| formula | space group | case | method | remark | heat of formation [eV atom⁻¹] | measured |
|---|---|---|---|---|---|---|
| Ta2Nb3Au | Cmmm | - | optB88-vdW | doubtful: it includes the strain energy of another functional's geometry | 0.0 | - |
| Au3Bi3Te5Se | Cm | - | HSE06 | - | -0.1 | - |
| B2NSb | P3m1 | - | LDA | doubtful: it includes the strain energy of another functional's geometry | 0.7 | - |
| MgCd4Zn2Te7 | Imm2 | - | PBEsol | - | -0.4 | - |
| Zr4Se3S | C2 | - | PET-OMat-S (machine-learned potential) | - | -1.4 | - |
| Ti3VS3Se5 | P3m1 | - | r2SCAN+D3(BJ) | doubtful: it includes the strain energy of another functional's geometry | -1.2 | - |
| C10H12N2O4 | P-1 | - | r2SCAN+D3(BJ) | - | -0.4 | - |
| MoTe2 | P63mc | - | MACE-MPA-0 (machine-learned potential) | doubtful: it includes the strain energy of another functional's geometry | -0.1 | MoTe2 (P21/m): formation enthalpy -84 kJ/mol (powder, 298.15 K, quoted from O'Hare and Hope) |
| Ca3MgB16 | Pm | - | SevenNet-l3i5 (machine-learned potential) | - | -0.3 | - |
| Lu2Rh5B4 | Fmmm | - | PET-OMat-S (machine-learned potential) | - | -0.7 | - |
| PtZrSnSe6 | P312 | - | vdW-DF-cx | doubtful: it includes the strain energy of another functional's geometry | -0.6 | - |
| VPtS3Se | P3m1 | FM state | rev-vdW-DF2 | - | -0.6 | - |
| scheelite-type BiAsO4 | - | - | PBEsol | - | -1.4 | BiAsO4 (phase not stated): formation enthalpy -1.3736 eV/atom (298.15 K) |
| LuMn6Se8 | Fm-3m | - | BLYP | not the ground state; doubtful: it includes the strain energy of another functional's geometry | -0.4 | - |
| Pt2Ge | P63/mmc | - | vdW-DF-C09 | doubtful: it includes the strain energy of another functional's geometry | -0.2 | - |
| P4SO7 | P-1 | - | r2SCAN+D3(BJ) | - | -1.8 | - |
| SrAgAl | P-62m | - | vdW-DF2 | - | -0.4 | - |
| Pt2Ni2Ru3Rh | I4mm | - | MS0 | doubtful: it includes the strain energy of another functional's geometry | 0.0 | - |
| C8H4P2 | P21/c | - | r2SCAN | doubtful: it includes the strain energy of another functional's geometry | 0.3 | - |
| PdIn3 | Pmmn | - | PBEsol | - | -0.2 | - |
| TiNi3Au2 | Cmmm | - | r2SCAN+rVV10 | - | -0.2 | - |
| LiVPtCd | F-43m | - | RPA@r2SCAN | - | -0.3 | - |
| Cs2CuBrCl6 | I4/mmm | - | SCAN | doubtful: it includes the strain energy of another functional's geometry | -1.3 | - |
| HfPd6Al | Amm2 | - | PBEsol | - | -0.8 | - |
| Rh8Ni | I4/mmm | - | r2SCAN | doubtful: it includes the strain energy of another functional's geometry | 0.0 | - |
| CdPb3Zn2O6 | Cmm2 | - | rev-vdW-DF2 | - | -1.1 | - |
| Mg5Zn | Pmma | - | PBEsol | - | 0.0 | - |
| Cd5ZnSe3Te3 | P3m1 | - | MS1 | doubtful: it includes the strain energy of another functional's geometry | -0.5 | - |
| CuZnTe2 | P3m1 | - | HSE06 | doubtful: it includes the strain energy of another functional's geometry | -0.3 | - |
| Zr2IrNi3 | R-3m | - | vdW-DF-C09 | doubtful: it includes the strain energy of another functional's geometry | -0.6 | - |
| CrPd3Au | C2/c | FM state | r2SCAN-L | doubtful: it includes the strain energy of another functional's geometry | 0.0 | - |
| MoPt2-type VPt2 | Immm | - | PET-OMat-S (machine-learned potential) | - | -0.6 | formation enthalpy -0.3856 eV/atom (direct synthesis calorimetry at 1473 K) |